First-principles data

monoclinic In₂Cu₂Sn intermetallic (space group No. 15), (001) surface plane, 5.7 Å film
functional: HSE
remark: doubtful: it includes the strain energy of another functional's geometry
γ_surf: 0.58 J/m2

rhombohedral copper tin chloride Cu₂SnCl₆ (space group No. 148), 2D slab, 2 layers
functional: MGGAC
remark: doubtful: the run may have ended in a false, metastable or unconverged electronic or spin state
electron affinity χ: 4.61 eV

tetragonal tantalum niobium selenide TaNb₄Se₄ (space group No. 87)
functional: SCAN+rVV10
DOS within ~0.4 eV of E_F: 0.494 states/eV per atom

orthorhombic GeSe₂ (germanium diselenide) (space group No. 43), scandium incorporated on the germanium sublattice (ScGe) (site 1 of 2), 1 in 12
functional: DD-RSH-CAM
remark: doubtful
net spin magnetic moment per cell: 1 μB

monoclinic lead tin telluride PbSn₅Te₆ (010) surface (space group No. 12), 6.7 Å film
functional: HSEsol
calculated E_gap: 0.00 eV

chalcopyrite magnesium silicon arsenide, rhodium incorporated on the magnesium sublattice (RhMg), 1 in 16
functional: RS-DDH
remark: doubtful
calculated largest gap near E_F: 0.699 eV
calculated HOMO-LUMO gap: 0.699 eV
lab value: undoped MgSiAs2 (I-42d): optical gap 1.83 eV (at an unstated temperature)

monoclinic tantalum chromium sulfide Ta₂CrS₆ (space group No. 12), 2D slab, 1 layer
functional: r²SCAN
net magnetic moment μ: 0.28 Bohr magnetons per atom

monoclinic gallium aluminum antimonide GaAl₇Sb₈ (space group No. 8), neutral oxygen at an interstitial site (Oᵢ), 32-atom cell, from the pure elements
functional: GGA-PBEsol
formation energy: -1.84 eV

monoclinic indium gallium telluride In₃Ga₂Te₅ (space group No. 12), neutral antisite indium on the tellurium sublattice (InTe) (site 1 of 3), 30-atom cell, from the pure elements
functional: DFT-LDA
remark: doubtful: it includes the strain energy of another functional's geometry
formation energy: 0.69 eV

ScMnF5 (space group C2/c), neutral F interstitial, 28-atom cell
functional: optPBE-vdW
net spin magnetic moment per cell: 19 μB
largest on-site spin moment: 4.400 μB

Y2Sc2In3N7 (space group C2/m), neutral Sc vacancy, 42-atom cell
functional: SOGGA11
remark: doubtful: the moment doesn't fit the electron count, so bands are partly filled on this k-mesh
net spin magnetic moment per cell: 1.658 μB
largest on-site spin moment: 0.195 μB

monoclinic cesium potassium copper antimonide Cs₃K₂CuSb₂ (space group No. 12)
functional: HSE
atomic volume: 40.9 Å³ per atom

trigonal magnesium palladium antimonide Mg₂Pd₃Sb (101̄0) surface (space group No. 164), 3.9 Å film
functional: PET-OMat-S (machine-learned potential)
γ_surf: 0.94 J/m2

tetragonal Ta₂Co intermetallic (space group No. 140), antimony incorporated on the tantalum sublattice (SbTa), 1 in 16
functional: OFR2
remark: doubtful: it includes the strain energy of another functional's geometry
substitutional energy: 0.63 eV

tetragonal CaPd₄In₂ intermetallic (space group No. 136), (100) surface plane, 7.8 Å film
functional: HSE
remark: doubtful: it includes the strain energy of another functional's geometry
γ_surf: 1.08 J/m2

In2Ga2Te3S3 (space group Cm)
functional: HSE06+D3(BJ)
remark: doubtful
k at 193 nm: 2.322